First-principles data

According to GGA-PBE, ordered Ba₀.₅Sr₀.₅HfO₃ (No. 65) has an E_form of -3.32 eV per atom. At the GGA-PBE level, Ag4Br3Cl (Pm-3m) shows a highest Gamma-point phonon wavenumber of the calculated cell of 126.7 cm-1 and a mixing enthalpy with respect to Fm3̄m AgBr and Fm3̄m AgCl of 3.179 meV per atom. According to GGA-PBE, an atomically thin sheet of 1T-hafnium diselenide (No. 164) (1-layer-thick film) has an E_vac − E_CBM of 4.95 eV. According to DFT-LDA, Zn6Te2S3Se (Pmm2) has a hole conductivity effective mass (directional harmonic mean) of 0.241 mₑ and a mixing enthalpy with respect to P4̄m2 Zn₆S₅Se and P4̄m2 Zn₆Te₅Se of 42.83 meV per atom. According to PW91, ordered Mg₃As₀.₅P₁.₅ (No. 166) (remark: doubtful: the cell and its end members may not have kept one structure) has a mixing enthalpy with respect to Pn3̄m Mg₃P₂ and Pn3̄m Mg₃As₂ of 1.071 meV per atom. At the r2SCAN meta-GGA level, a magnesium substitutional on mercury (Mg_Hg) in Hg₄Pt (No. 229) (5% Mg-doped) shows a density of states within about 0.4 eV of the Fermi energy of 0.181 states/eV per atom. According to GGA-PBE, ordered Zr₀.₂₅Hf₀.₇₅O₂ (No. 25) has an average volume per atom of 20.7 Å³/atom. According to MEAM (force field), a (110)-oriented surface of face-centered cubic iridium (16.3 Å slab) has a surface energy γ of 3.06 J m⁻². According to r²SCAN+D3(BJ), a (001) film of TaSi2 (about 8 Å thick, with Al for the outermost Si) has a vacuum work function of 3.10 eV. At the GGA-PBE level, a (110)-oriented surface of AgSe (No. 216) (6.2 Å slab) shows a vacuum work function of 5.69 eV. At the PET-OMat-S (machine-learned potential) level, ordered In₀.₅Al₀.₃₇₅Ga₀.₁₂₅P₀.₅As₀.₅ (No. 1) shows a polycrystalline shear modulus in the Voigt-Reuss-Hill approximation of 34.59 GPa, a VRH Young's modulus of 87.54 GPa, a highest Gamma-point phonon wavenumber of the calculated cell of 392.3 cm-1, a mixing enthalpy with respect to I212121 InGaPAs and I212121 InAlPAs of 0.370 meV per atom, a Poisson's ratio (Voigt–Reuss–Hill average) of 0.266 and a Vickers hardness (empirical model) of 5.222 GPa. According to vdW-DF-cx, a sheet of 2H-WTe2 (P63/mmc) (1 layer) has an E_vac − E_CBM of 3.84 eV. According to SevenNet-0 (machine-learned potential), molybdenum monocarbide (No. 194) has an average volume per atom of 10.5 Å³/atom. At the GGA-PBE level, an iodine substitutional on selenium (I_Se) in a sheet of GeSSe (substitution level 1/12) (remark: doubtful) shows a substitutional energy of -0.57 eV. According to MACE-MPA-0 (machine-learned potential), a (001)-oriented surface of diamond cubic silicon (No. 227) (5.4 Å film with H-terminated surfaces) has an excess energy per unit surface area vs. the bulk and free H₂ molecules of 0.513 J m⁻². At the PET-OMat-S (machine-learned potential) level, ordered Sn₀.₅Ge₀.₅S₀.₅Se₀.₅ (No. 160) shows an E_form of -0.32 eV per atom. According to DFT-LDA, a (112̄0)-oriented surface of ordered Mg₀.₅Cd₀.₅S₀.₅Se₀.₅ (No. 156) (8.4 Å slab) (remark: doubtful: it includes the strain energy of another functional's geometry) has a surface energy γ of 0.48 J m⁻². According to MACE-MPA-0 (machine-learned potential), a neutral Li vacancy (next to 4 Ag and 4 Li) in Li2AgAl (F-43m) (32-atom cell, from the pure elements) has an E_form of 1.16 eV. At the GGA-PBEsol level, Sb₃Ga₃P₂As₄ (No. 8) shows an average volume per atom of 23.4 Å³/atom. At the GGA-PBEsol level, cubic NbSrO₃ shows an average volume per atom of 13.0 Å³/atom. Experimentally, NbSrO3 (Pnma) has a volume of 13.07 Å³/atom (diffraction). At the HSE06 hybrid DFT level, a (110)-oriented surface of Sc₂YN₃ (No. 139) (6.9 Å slab) shows a theoretical E_g of 1.11 eV. At the r2SCAN meta-GGA level, polar orthorhombic hafnium oxide (No. 29) shows a unit-cell edge length a of 5.223 Å, a b lattice parameter of 5.009 Å and a c-axis length of 5.037 Å. At the r2SCAN meta-GGA level, the neutral hafnium self-interstitial (Hfᵢ) in ordered Hf₀.₂₅Ti₀.₂₅Zr₀.₅O₂ (No. 121) (24-atom simulation cell, with respect to the elemental phases) (remark: doubtful) shows an E_form of 2.87 eV. According to DFT-LDA, neutral antisite niobium on the tungsten sublattice (Nb_W) (site 3 of 3) in W₃NbS₈ (No. 25) (simulation box of 24 atoms) (remark: doubtful) has a density of states within about 0.4 eV of the Fermi energy of 0.346 states/eV per atom. At the r2SCAN meta-GGA level, the neutral gallium self-interstitial (Gaᵢ) in ordered Al₀.₅Ga₀.₅F₃ (No. 148) (32-atom simulation cell, with respect to the elemental phases) (remark: doubtful: it includes the strain energy of another functional's geometry) shows an E_form of 4.51 eV. At the GGA-PBEsol level, a (001)-oriented surface of Al₉Pt₂ (No. 14) (8.8 Å slab) shows a density of states within about 0.2 eV of the Fermi energy of 0.352 states/eV per atom. According to PBE+D3(BJ), an atomically thin sheet of SbGaSe₂S (remark: doubtful) has an E_vac − E_CBM of 4.80 eV. According to revPBE, In₂GaScO₆ (No. 146) has a conduction-band effective mass of 0.28 mₑ. At the HSE06@PBE level, an atomically thin sheet of Bi₃SbTe₆ (No. 8) (1-layer-thick film) shows an E_vac − E_VBM of 5.47 eV. At the PBE+rVV10L level, Sn₂Li₇ (No. 65) shows a density of states within about 0.4 eV of the Fermi energy of 0.165 states/eV per atom. According to PBEsol+D3(BJ), a (110)-oriented surface of fcc gold (13.0 Å slab) has a density of states within about 0.2 eV of the Fermi energy of 0.239 states/eV per atom. According to GGA-PBE, the (110) surface of RuNiAl2 (P4/mmm) (4.2 Å film) has a vacuum work function of 4.75 eV.